rhombohedral MgYScHfO6 (space group R3, rhombohedral), (0001) in-plane biaxial strain of -3.6%; MACE-MPA-0+D3(BJ) (machine-learned potential); energy difference ΔE with respect to the unstrained lattice 33.25 meV atom⁻¹; average in-plane stress (tensile positive) -12.56 GPa
trigonal ordered Sn0.5Ge0.5 (space group P3m1, trigonal); GFN1-xTB (tight binding); lowest optical phonon frequency at Γ (imaginary shown as negative) 28.30 cm⁻¹
rhombohedral Cd2Zn3SSe4 (space group R3m, rhombohedral); Stillinger-Weber (force field); bulk elastic modulus 64 GPa
tetragonal Na2MnGeS4 (space group I-4, tetragonal); HISS (remark: doubtful); mh* (harmonic average over directions) 1.868 mₑ
orthorhombic cesium silver titanium selenide Cs2Ag2TiSe4 (space group C222, orthorhombic); r2SCAN; density 5.006 g/cc; mean nearest-neighbour distance 2.750 Å; cell length a 6.273 Å; lattice parameter b 14.33 Å; unit-cell parameter c 6.239 Å; ⟨d⟩ from the Cs site to its 18 NNs 4.079 Å
tetragonal LaSc2Ga3 intermetallic (space group P4/mmm, tetragonal), (001) in-plane biaxial strain of +1.6%; r2SCAN; cell length a 3.524 Å; unit-cell parameter c 10.37 Å; density 5.648 g/cc; mean nearest-neighbour distance 2.974 Å; d_min(Ga–first shell) 2.907 Å; maximum first-shell bond length around gallium 3.524 Å
ZnCdS2 (space group P4/mmm); RPA@r2SCAN (remark: doubtful: the cell and its end members may not have kept one structure); ΔH_mix relative to CdS (Fm-3m) and ZnS (Fm-3m) 50.27 meV atom⁻¹
monoclinic ordered Si0.75Ge0.25O2 (space group C2, monoclinic); r2SCAN; average volume per atom 14.4 A^3/atom
cubic cesium rubidium phosphide CsRb2P (space group Fm-3m, cubic); r2SCAN (remark: without LO-TO splitting); highest phonon wavenumber at q = 0 (without LO–TO splitting) 109 cm⁻¹
Ta2VIr3Rh3Zn3 (space group Imm2); MACE-MPA-0 (machine-learned potential); speed of sound (shear waves, polycrystal) 2.555 km s⁻¹; Debye temperature from elastic constants 349.4 K
monoclinic Bi2S3 (bismuth sulphide) (space group C2/m, monoclinic); r2SCAN+rVV10; formation energy -0.49 eV/atom [experiment: Bi2S3 (Pnma): formation enthalpy -0.296 eV/atom (298 K)]
rhombohedral GeBi2Te4 (space group R-3m, rhombohedral), +1.5% [1-100] uniaxial strain, lateral dimensions fixed; r2SCAN+rVV10; calculated direct gap Eg,dir 0.825 eV [experiment: unstrained GeBi2Te4 (R-3m): band gap 0.2 eV]
orthorhombic ordered SrSe0.8Te0.2 (space group Immm, orthorhombic); HSE06 (remark: without LO-TO splitting); highest phonon wavenumber at q = 0 (without LO–TO splitting) 176 cm⁻¹
tetragonal TiZrIn intermetallic (space group I4mm, tetragonal), in the ScZrIn lattice; PBEsol+DMFT; largest paramagnetic-state d-shell local moment at long times 0.241 Bohr magnetons; maximum short-time (τ = 0) d-shell moment 1.677 Bohr magnetons; m*/m_band 1.191
tetragonal CaCo2SiGe (space group I4mm, tetragonal); PBEsol (remark: without LO-TO splitting); highest phonon wavenumber at q = 0 (without LO–TO splitting) 405 cm⁻¹
tetragonal MgHgSiGeP4 (space group I-4, tetragonal); AM05; average volume per atom 21.6 A^3/atom
rhombohedral zirconium cobalt silicide ZrCoSi2 (space group R-3m, rhombohedral); PBEsol; near-Fermi-level density of states (DOS, window half-width ≈ 0.2 eV) 0.561 states/eV per atom; mean magnitude of the group velocity on the Fermi surface 4.154 10⁵ m/s; G_VRH 99.02 GPa; modulus of elasticity (Hill average) 250.0 GPa; second-order elastic constant C11 347.2 GPa; second-order elastic constant C12 125.4 GPa
tetragonal potassium zinc arsenide KZnAs (space group P4/nmm, tetragonal); r2SCAN0; calculated band gap 1.69 eV
monoclinic lithium scandium tantalum oxide LiSc2TaO6 (space group P21/c, monoclinic); r2SCAN; static dielectric constant κ 70.2
rhombohedral vanadium niobium carbide VNbC2 (space group R-3m, rhombohedral); PBEsol; ρ(300 K) 31.6 μΩ·cm
rhombohedral In3Ga2As2Bi3 (space group R3m, rhombohedral); TASK; calculated band gap 0.00 eV
trigonal barium magnesium copper phosphide BaMgCu2P2 (space group P-3m1, trigonal), (11-20) in-plane biaxial strain of +1%; r2SCAN (remark: without LO-TO splitting); highest phonon wavenumber at q = 0 (without LO–TO splitting) 270 cm⁻¹
tetragonal MnPt2Ga intermetallic (space group P4/mmm, tetragonal); PBEsol (remark: not the ground state); second-order elastic constant C12 162.4 GPa; second-order elastic constant C13 160.4 GPa; second-order elastic constant C33 308.8 GPa; second-order elastic constant C44 89.05 GPa; largest local magnetic moment (spin contribution) 3.749 Bohr magnetons; Voigt-Reuss-Hill Poisson ratio ν_VRH 0.316
monoclinic silver zinc indium sulfide AgZnInS3 (space group Cm, monoclinic); sX-LDA; calculated direct gap Eg,dir 1.318 eV